DFT results

compound, space group, system, functional, remark, result, experiment
InGa5AlSb7, Cm, "neutral Sb vacancy (site 4 of 7), 28-atom cell, from the pure elements", optB88-vdW, doubtful: it includes the strain energy of another functional's geometry, formation energy 1.78 eV, -
ZnGeO3, Pnma, "B substituting for Zn, 1 in 8", HSE, doubtful: it includes the strain energy of another functional's geometry, substitution energy 1.32 eV, -
MnAu5In, P4/mmm, "neutral Mn vacancy, 28-atom cell, from the pure elements", SOGGA, doubtful: it includes the strain energy of another functional's geometry, formation energy 0.53 eV, -
MgPd2Au5, Pbam, "Cd substituting for Au (site 3 of 3), 1 in 20", HSE, -, density of states within about 0.4 eV of the Fermi level 0.211 states/eV per atom, -
Al2BPAs2, "P3m1, No. 156", -, r²SCAN, -, calculated widest gap near the Fermi level 0.645 eV; calculated gap between filled and empty levels 0.645 eV, -
CrPt2Al, "P4/mmm, No. 123", -, r²SCAN, -, lattice constant a 4.022 Å; lattice constant c 3.602 Å, -
SiS2, P21/c, "Mo substituting for Si, 1 in 12", r2SCAN+rVV10, -, net spin moment of the cell 2 μB; largest spin moment on one atom 1.303 μB, -
(100)-oriented BeHgS2 surface, "Pna2_1, No. 33", t_film = 16.0 Å, HSE, -, surface energy 0.31 J/m², -
ordered Sc0.5Al0.5N, "Pm, No. 6", "Si-on-Al substitution (SiAl) (site 3 of 4), substitution level 1/8", GGA-PBEsol, -, calculated widest gap near the Fermi level 2.435 eV; calculated gap between filled and empty levels 0.000 eV, -
Nb4Mo2Si3Ge, Amm2, -, r²SCAN, -, formation energy -0.53 eV per atom, -
Y2ScRh3, P4/mmm, "(110) surface, 9.3 Å film", PET-MAD-S 1.6 (machine-learned potential), -, surface energy 1.43 J/m², -
chalcopyrite AgAlSe2, "I-42d, No. 122", -, DD-RSH-CAM, -, calculated widest gap near the Fermi level 2.824 eV; calculated gap between filled and empty levels 2.824 eV, band gap = 2.55 eV (chalcopyrite)
(110)-oriented Mg4La2AuAg surface, "Amm2, No. 38", t_film = 9.9 Å, WC, -, work function 2.88 eV, -
(100)-oriented AgCuIn2Se4 surface, "I-42m, No. 121", t_film = 8.9 Å, HSE, -, calculated smallest direct gap 1.092 eV, "AgCuIn2Se4 (alloy, I-42d): band gap = 1.09 eV (film, 300 K, optical transmission)"
(100)-oriented VSiSb surface, "P4/nmm, No. 129", t_film = 7.0 Å, PBEsol+DMFT, -, calculated band gap 0.00 eV, -
Hf4Zr2GaSb2, "Amm2, No. 38", -, BEEF-vdW, -, density of states within about 0.4 eV of the Fermi level 0.424 states/eV per atom; energy of mixing from Hf6GaSb2 and Zr6GaSb2 in the P-62m structure -27.15 meV/atom, -
(100)-oriented Hf2CoGe2 surface, "P4/mbm, No. 127", t_film = 12.4 Å, HSE, -, calculated band gap 0.00 eV, -
CrPt2Pd, P4/mmm, "Mn substituting for Cr, 1 in 8", HSE12s, -, density of states within about 0.4 eV of the Fermi level 0.575 states/eV per atom; spin polarisation near the Fermi level 33.90 %; largest spin moment on one atom 4.558 μB, -
(100)-oriented Ba2Ag3Se2S2 surface, "I4/mmm, No. 139", t_film = 9.5 Å, BEEF-vdW, -, density of states within about 0.2 eV of the Fermi level 0.281 states/eV per atom, -
MnCo, P-3m1, -, r²SCAN, -, formation energy 0.42 eV per atom, -
Sr5Bi3, "P6_3/mcm, No. 193", "Y-on-Sr substitution (YSr) (3-fold site), substitution level 1/20", HSEsol, -, density of states within about 0.4 eV of the Fermi level 0.235 states/eV per atom, -
Sn2HfSiO6, "R3, No. 146", "atomically thin sheet, thickness of 4 layers", HSE, -, calculated smallest direct gap 3.800 eV, -
YPt2Zn, P4/mmm, "neutral Pt-on-Zn antisite, 32-atom cell", r²SCAN, -, density of states within about 0.4 eV of the Fermi level 0.240 states/eV per atom, -
Ta2Pt9Al, "P4/mmm, No. 123", "Ti-on-Ta substitution (TiTa), substitution level 1/4", GGA-PBEsol, -, density of states within about 0.4 eV of the Fermi level 0.587 states/eV per atom, -